1. TiV5Pd3 (Fmm2): HSEsol DOS within ~0.4 eV of EF 0.920 states/eV per atom
2. SrMgAu2Ge2 (P-3m1), (11-20) surface, 6.6 Å film: PBEsol DOS within ~0.2 eV of EF 0.498 states/eV per atom
3. NbW4CN4 (P3m1, #156), nitrogen-site oxygen (site 2 of 4), site fraction 1/16: optPBE-vdW (remark: doubtful: it includes the strain energy of another functional's geometry) substitution energy E_sub -0.7 eV
4. RbK2SbBr6 (R3, #146), bromine-site iodine (site 2 of 2), site fraction 1/18: mTASK calculated largest energy gap near the Fermi level 4.152 eV, calculated energy gap between occupied and unoccupied states 4.152 eV
5. InAlPSb (P3m1), (11-20) surface, 10.6 Å film: HSE06 VBM depth below vacuum 5.1 eV
6. Mg2Rh2Al(100) surface (P4/mbm, #127), d_slab = 9.4 Å: SevenNet-l3i5 (machine-learned potential) surface formation energy 1.6 J/m^2
7. Al2Si2S3O3 (P1, #1): PBEsol mean electronic dielectric constant ε∞ 5.493, long-wavelength index of refraction (isotropic average) 2.344
8. CaZn2AlSi (I-4m2), (100) surface, 10.0 Å film: HSE06 vacuum work function 3.8 eV
9. Mn3Fe4 (I4mm): MEAM (force field) c44 65.13 GPa, ν_VRH 0.376, longitudinal wave speed cL in a polycrystal 5.262 km s⁻¹, polycrystalline transverse sound velocity 2.343 km s⁻¹, Debye temperature ΘD from the average sound velocity 343.2 K
10. ScHfAu4(010) surface (C2/m, #12), d_slab = 8.8 Å: HSE06 (remark: doubtful: it includes the strain energy of another functional's geometry) surface formation energy 1.9 J/m^2
11. MnCrF5 (C2/c, #15): r2SCAN lattice parameter a 8.595 Å, lattice parameter b 6.280 Å, c 7.367 Å; vs lab value: a = 8.586, b = 6.291, c = 7.381 Å (structure determination, on the paper's own axes)
12. Fe2CoAl (Pmmm, #47), aluminum-site silicon, site fraction 1/8: PBEsol lattice parameter a 2.809 Å, lattice parameter b 3.928 Å, c 3.987 Å, doped-site bond distance d_avg, averaged over the 8 nearest neighbours 2.382 Å, per-atom volume change ΔV/V0 -0.745 %
13. Ta11Nb (C2/m, #12), neutral missing tantalum atom (site 2 of 5), in the tantalum-rich limit, using a cell of 36 atoms: r2SCAN energy of formation 3.2 eV
14. ordered Ba0.5Sr0.5BiO3 (Cm, #8): HSE06 density 7.673 g/cc, ⟨dNN⟩ 2.222 Å, lattice parameter a 10.47 Å, lattice parameter b 6.097 Å, c 6.116 Å, β (conventional cell) 125.0 °
15. ZrAuIn2 (P4/mmm, #123): SOGGA DOS within ~0.4 eV of EF 0.408 states/eV per atom
16. Zr4AuIn3(110) surface (P4/mmm, #123), d_slab = 11.0 Å: HSE06 calculated Eg 0.0 eV
17. Zr8Al3In (Imm2): r2SCAN+SOC DOS within ~0.4 eV of EF 0.874 states/eV per atom
18. BaVAs2O8 (C2/m, #12): r2SCAN+SOC max. atomic spin moment ms 0.989 μB, magnitude of the largest atomic orbital magnetic moment 0.024 μB
19. Y5Zr3N8 (R-3m, #166): HSE06 DOS within ~0.4 eV of EF 0.185 states/eV per atom
20. Ba2AuSb (Fm-3m, #225), neutral missing antimony atom, supercell size: 32 atoms: CAM-B3LYP max. atomic spin moment ms 0.019 μB
21. GaAl2As2Sb (P1, #1), neutral antisite gallium on the arsenic sublattice (site 2 of 4), relative to the pure elements, supercell of 48 atoms: r2SCAN (remark: doubtful) energy of formation 2.6 eV
22. Ti4Al3 (Cmmm, #65), aluminum-site silicon, site fraction 1/12: r2SCAN+rVV10 DOS within ~0.4 eV of EF 0.598 states/eV per atom
23. KHO (P21/c), neutral He interstitial, 24-atom cell: r2SCAN calculated largest energy gap near the Fermi level 4.703 eV, calculated energy gap between occupied and unoccupied states 4.703 eV
24. PdAg2 (Pnma), (001) surface, 18.1 Å film: r2SCAN+SOC vacuum work function 4.6 eV